Simulation summary

TaSi6C7 [R3m] by PET-OMat-S (machine-learned potential) -> bulk elastic modulus 203 GPa
ZnCdSSe [R3m, #160] by DFT (PBE) -> bulk elastic modulus 55 GPa
ε-titanium dihydride [I4/mmm, #139] by PET-OMat-S (machine-learned potential) -> bulk elastic modulus 130 GPa; vs experimental value: bulk modulus 146 GPa (powder, synchrotron X-ray diffraction in a diamond anvil cell to 34 GPa)
Ag2ReMoO6 [R-3] by MACE-MPA-0 (machine-learned potential) -> bulk elastic modulus 150 GPa
ZrAlPb2 [Pmma] by PET-OMat-S (machine-learned potential) -> bulk elastic modulus 54 GPa
TlNaSb2Se4 [C2/m, #12] by PET-OMAD-S (machine-learned potential) -> bulk elastic modulus 38 GPa
YScN2 [P4/mmm, #123] by PET-OMat-S (machine-learned potential) -> bulk elastic modulus 170 GPa
HfSiC2 [P3m1] by MACE-MPA-0 (machine-learned potential) -> bulk elastic modulus 164 GPa
MgCNi3 [Pm-3m, #221] by DFT (PBE) -> bulk elastic modulus 179 GPa; vs experimental value: bulk modulus 156.9 GPa (powder, synchrotron XRD in a diamond anvil cell to 32 GPa)
HgCd2Se3 [Imm2, #44] by WC -> bulk elastic modulus 58 GPa
PdFe2Co [P-6m2] by PET-OMat-S (machine-learned potential) -> bulk elastic modulus 130 GPa
AlCsSiO4 [Pnc2, #30] by SevenNet-l3i5 (machine-learned potential) -> bulk elastic modulus 56 GPa; vs experimental value: AlCsSiO4 (Pna21): bulk modulus 42 GPa (293 K, synchrotron powder diffraction to 10 GPa)